First-principles data

* zinc-blende MnAs: r2SCAN meta-GGA bulk modulus 61 GPa; vs experiment: MnAs (P63/mmc): bulk modulus 28.8 GPa (single crystal, Reuss value from compliances measured by Dörfler and Bärner)
* NaAsN$_{2}$ (No. 122): r2SCAN meta-GGA bulk modulus 102 GPa
* spinel Mg$_{2}$SiO$_{4}$: r2SCAN meta-GGA bulk modulus 191 GPa; vs experiment: bulk modulus 184 GPa (single crystal, single-crystal X-ray compression)
* KLi2BaNb2As4 (P-4m2): r2SCAN meta-GGA bulk modulus 33 GPa
* LuSc2V3Ge3 (Immm): r2SCAN meta-GGA bulk modulus 96 GPa
* LaCoPt$_{4}$ (No. 191): DFT (PBEsol) bulk modulus 190 GPa
* orthorhombic MnCoSi (No. 62): r2SCAN meta-GGA bulk modulus 168 GPa
* SrTiIrO$_{6}$ (No. 149): r2SCAN meta-GGA bulk modulus 104 GPa
* Y2CoRu2 (Cmce): r2SCAN meta-GGA bulk modulus 116 GPa
* Ti2MnIn (P4/mmm): r2SCAN meta-GGA bulk modulus 135 GPa
* MnPdSb$_{6}$ (No. 201): r2SCAN+rVV10 bulk modulus 41 GPa
* Y4AuTe3 (Cmmm, #65): r2SCAN+rVV10 bulk modulus 63 GPa